r2SCAN gives a sheet of CdSn5O6 (-1.6% biaxial strain in its plane) (remark: doubtful) an ionization energy of 4.99 eV.
PBEsol+DMFT gives NbSbZr2 [P4/mmm] a largest lasting moment of a d shell in the paramagnet of 0.130 μB, a largest instantaneous moment of a d shell of 1.720 μB and a mass enhancement of the quasiparticles of 1.062.
PBEsol predicts that Fe6In2SnPb3 [Imm2] (at 6 GPa) (remark: not the ground state) has a spin polarisation near the Fermi level of -40.48 % and a largest spin moment on one atom of 1.842 μB.
M05 predicts that Br2Cl4KNiSb [C2] has a net moment of 0.22 μB/atom.
EAM (force field) predicts that Fe5Ni6Pd [Cmmm] (-4.5% uniaxial strain along [100], other dimensions held) has an energy relative to the unstrained cell of 13.11 meV/atom and a uniaxial stress, positive in tension of -8.058 GPa.
Measurements on F3KMn (Pnma) find an ordered moment of 4.8 μB (for Mn, give or take 0.2, at 10 K, by neutron diffraction, on a powder). r2SCAN predicts that F3KMn [I4/mcm] (+3% uniaxial strain along [001], other dimensions held) (remark: not the ground state) has a largest spin moment on one atom of 4.260 μB.
SevenNet-0 (machine-learned potential) predicts that CrRh6Ru2 [C2/m] (remark: without LO-TO splitting) has a top optical phonon of 232 cm-1.
MACE-MPA-0 (machine-learned potential) gives InGa2 [I4/mmm] (remark: doubtful: it relaxed to a cell whose proportions differ from the given one's by over 8%) a bulk modulus of 45 GPa.
rev-vdW-DF2 predicts that NdS3 [Cmcm] (at 1 GPa) has a longest distance from Nd to its first shell of neighbours of 2.945 Å and a change in volume of -1.807 %.
r2SCAN predicts that Mo2N4TiV [P3m1] (on the lattice of ZrVMo2N4) has a mean distance to the nearest neighbour of 2.160 Å and a mean distance from the Ti site to its 6 nearest neighbours of 2.169 Å.
LDA predicts that CaSn2Te3 [P-3m1] (+2% biaxial strain in the (0001) plane) has a hole mass (harmonic mean over directions) of 0.109 m_e, an energy relative to the unstrained cell of 4.872 meV/atom and a mean in-plane stress, positive in tension of 1.247 GPa.
PET-OMat-S (machine-learned potential) predicts that AgGaSc [P-62m] has an elastic constant C44 of 53.13 GPa, a Poisson's ratio (Hill average) of 0.293, a longitudinal speed of sound in a polycrystal of 4.542 km/s, a transverse speed of sound in a polycrystal of 2.456 km/s and an elastic Debye temperature of 307.3 K.
LDA predicts that MoS2 [P-6m2] (remark: doubtful) has an extinction coefficient at 589 nm of 0.641.
r2SCAN predicts that Pb5Se4Te [R3m] has a volume of 39.6 Å³/atom.
PBEsol gives Al2B2Fe2Pd [Cmmm] (-2.4% biaxial strain in the (001) plane) a lattice constant a of 2.807 Å, a lattice constant b of 17.47 Å, a lattice constant c of 2.879 Å, a density of 6.907 g/cm³, a mean distance to the nearest neighbour of 2.101 Å and a shortest distance from Pd to its first shell of neighbours of 2.590 Å.
Measurements on unstrained BrK (rock salt, Fm-3m) find a = 6.597 Å. Measurements on unstrained BrK (rocksalt, Fm-3m) find a density of 2.75 g/cm³. PBEsol gives B1 BrK (-3% uniaxial strain along [111]) a lattice constant a of 6.540 Å, a density of 2.829 g/cm³, a mean distance to the nearest neighbour of 3.270 Å, a shortest distance from Br to its first shell of neighbours of 3.270 Å, a longest distance from Br to its first shell of neighbours of 3.270 Å and a mean transverse strain of 1.096 %.
r2SCAN+SOC gives Bi2GaSr [P4/mmm] an energy of formation of -0.43 eV/atom.
PET-MAD-S 1.6 (machine-learned potential) gives LaO4W [I41/a] a bulk modulus of 135 GPa.
Experimentally, C6H8N2O2 (P21/c) at ambient pressure has a volume of 8.64 Å³/atom (173 K, diffraction). HSE06+D3(BJ) predicts that C6H8N2O2 [P21/c] (at 2 GPa) has a volume of 7.8 Å³/atom.
r2SCAN predicts that B2Ba2CaSe6 [C2/m] has a hole mass (harmonic mean over directions) of 0.595 m_e.
PBEsol gives CHfN4V4 [R3m] a volume of 9.1 Å³/atom.
r2SCAN gives HfNiO6Sr2 [P4/mmm] a net moment of 0.00 μB/atom.
PET-OMAD-S (machine-learned potential) gives BeSTe3Zn3 [R3m] a volume of 24.1 Å³/atom.
r2SCAN predicts that Au5Mn2 [C2/m] (no spin) (remark: doubtful: two programs disagree under PBEsol) has a refractive index at 589 nm of 3.010 and a refractive index at 193 nm of 1.311.